Computed values

## orthorhombic W₃ReO₁₂ in Pmm2, no. 25
SevenNet-l3i5 (machine-learned potential) results
remark: without LO-TO splitting
maximum zone-center phonon frequency (no LO-TO splitting): 943 cm^-1

## orthorhombic YSc₂In₂N₅ in Immm, no. 71
SevenNet-0 (machine-learned potential) results
remark: without LO-TO splitting
maximum zone-center phonon frequency (no LO-TO splitting): 551 cm^-1

## rock-salt niobium(III) nitride
PET-MAD-S 1.6 (machine-learned potential) results
remark: without LO-TO splitting
maximum zone-center phonon frequency (no LO-TO splitting): 374 cm^-1

## rhombohedral CuZnO₂ in R-3m, no. 166
SevenNet-l3i5 (machine-learned potential) results
remark: without LO-TO splitting
maximum zone-center phonon frequency (no LO-TO splitting): 435 cm^-1

## cubic barium metatitanate, [110] axis strained by +1%, remaining dimensions unchanged
DFT (PBEsol) results
remark: without LO-TO splitting
maximum zone-center phonon frequency (no LO-TO splitting): 464 cm^-1
lab value: unstrained BaTiO3 (P4mm): highest zone-centre phonon = 515 cm⁻¹ (single crystal, Raman)

## KNaH2S2 in Pm
r2SCAN meta-GGA results
remark: without LO-TO splitting
maximum zone-center phonon frequency (no LO-TO splitting): 2652 cm^-1

## trigonal InAlN₂ in P3m1, no. 156, +2% biaxial strain parallel to (0001), zero out-of-plane strain
DFT-LDA results
remark: without LO-TO splitting
maximum zone-center phonon frequency (no LO-TO splitting): 687 cm^-1

## CsCl-type ZrRu
revPBE results
remark: without LO-TO splitting
maximum zone-center phonon frequency (no LO-TO splitting): 185 cm^-1

## trigonal Nb₂S₃Se in P3m1, no. 156
GFN1-xTB (tight binding) results
remark: doubtful: it relaxed to a cell whose proportions differ from the given one's by over 8%; without LO-TO splitting
maximum zone-center phonon frequency (no LO-TO splitting): 341 cm^-1

## tetragonal Nb₂S₅ in I4/mmm, no. 139
MACE-MPA-0 (machine-learned potential) results
remark: without LO-TO splitting
maximum zone-center phonon frequency (no LO-TO splitting): 442 cm^-1

## rutile TiO2 in P42/mnm
r2SCAN meta-GGA results
remark: without LO-TO splitting
maximum zone-center phonon frequency (no LO-TO splitting): 812 cm^-1
lab value: highest zone-centre phonon = 826 cm⁻¹ (rutile, Raman-active B2g mode)

## cubic Laves phase NaAu₂, (001) plane strained biaxially by -1%
DFT (PBE) results
remark: without LO-TO splitting
maximum zone-center phonon frequency (no LO-TO splitting): 194 cm^-1

## Hf2GeNbO8 in Amm2
PET-OMat-S (machine-learned potential) results
remark: without LO-TO splitting
maximum zone-center phonon frequency (no LO-TO splitting): 725 cm^-1

## HfZrSe4 in P-4m2
DFT (PBEsol) results
remark: without LO-TO splitting
maximum zone-center phonon frequency (no LO-TO splitting): 231 cm^-1

## tetragonal Li₂SnBr₄Cl₂ in I4/mmm, no. 139
DFT (PBEsol) results
remark: without LO-TO splitting
maximum zone-center phonon frequency (no LO-TO splitting): 321 cm^-1

## hexagonal BAs (boron monoarsenide) in P6₃/mmc, no. 194, (0001) plane strained biaxially by -1.5%
DFT-LDA results
remark: without LO-TO splitting
maximum zone-center phonon frequency (no LO-TO splitting): 898 cm^-1
lab value: unstrained BAs (zinc blende, F-43m): highest zone-centre phonon = 698 cm⁻¹ (single crystal, 294 K, Raman spectroscopy)

## hcp columbium in P6₃/mmc, no. 194
PET-OMat-S (machine-learned potential) results
remark: without LO-TO splitting
maximum zone-center phonon frequency (no LO-TO splitting): 237 cm^-1

## zinc-blende SiGe, 2 GPa
revTPSS results
remark: without LO-TO splitting
maximum zone-center phonon frequency (no LO-TO splitting): 419 cm^-1
lab value: Si0.5Ge0.5 (diamond-type random alloy, Fd-3m): highest zone-centre phonon = 490 cm⁻¹ (film, 300 K, Raman scattering)

## orthorhombic ZnSiN2 in Pna21
DFT (PBEsol) results
remark: without LO-TO splitting
maximum zone-center phonon frequency (no LO-TO splitting): 923 cm^-1

## monoclinic Sn₃Si₅ in Pm, no. 6
SevenNet-l3i5 (machine-learned potential) results
remark: without LO-TO splitting
maximum zone-center phonon frequency (no LO-TO splitting): 424 cm^-1

## trigonal GeSiC₂ in P3m1, no. 156, (11-20) plane strained biaxially by +3.6%
r2SCAN meta-GGA results
remark: without LO-TO splitting
maximum zone-center phonon frequency (no LO-TO splitting): 734 cm^-1

## SrTiN2 in P4/nmm
DFT (PBEsol) results
remark: without LO-TO splitting
maximum zone-center phonon frequency (no LO-TO splitting): 812 cm^-1

## CsCl-type TaMo, strained +3.6% in shear between [001] and [110]
EAM (force field) results
remark: without LO-TO splitting
maximum zone-center phonon frequency (no LO-TO splitting): 189 cm^-1

## Cd4S2SeTe in P3m1
DFT (PBEsol) results
remark: without LO-TO splitting
maximum zone-center phonon frequency (no LO-TO splitting): 285 cm^-1

## YHF2 in P4/mmm
DFT (PBEsol) results
remark: without LO-TO splitting
maximum zone-center phonon frequency (no LO-TO splitting): 1359 cm^-1

## GeBi₂Te₄, nanosheet
PET-OMat-S (machine-learned potential) results
remark: without LO-TO splitting
maximum zone-center phonon frequency (no LO-TO splitting): 148 cm^-1

## α-quartz SiO2 in P3121, at 10 GPa
non-SCC DFTB (tight binding) results
remark: without LO-TO splitting
maximum zone-center phonon frequency (no LO-TO splitting): 1153 cm^-1
lab value: SiO2 (P3221) at ambient pressure: highest zone-centre phonon = 1157 cm⁻¹ (1.5 K, infrared reflectivity fit)

## tetragonal AlPS₄ (aluminium thiophosphate) in P-42c, no. 112, (001) plane strained biaxially by +3%
PET-MAD-S 1.6+D3(BJ) (machine-learned potential) results
remark: without LO-TO splitting
maximum zone-center phonon frequency (no LO-TO splitting): 578 cm^-1

## trigonal Al₂AsSb in P3m1, no. 156
DFT (PBEsol) results
remark: without LO-TO splitting
maximum zone-center phonon frequency (no LO-TO splitting): 354 cm^-1

## trigonal CuInSe₂ (copper indium selenide) in P3m1, no. 156
PET-MAD-S 1.6 (machine-learned potential) results
remark: without LO-TO splitting
maximum zone-center phonon frequency (no LO-TO splitting): 235 cm^-1
lab value: CuInSe2 (I-42d): highest zone-centre phonon = 212 cm⁻¹ (unpolarised far-infrared reflectivity)

## tetragonal CsBr₂F in P4/mmm, no. 123
DFT (PBEsol) results
remark: without LO-TO splitting
maximum zone-center phonon frequency (no LO-TO splitting): 275 cm^-1

## VS₂ (vanadium(IV) sulfide), nanosheet, in the unit cell of SnS₂
DFT (PBE) results
remark: without LO-TO splitting
maximum zone-center phonon frequency (no LO-TO splitting): 243 cm^-1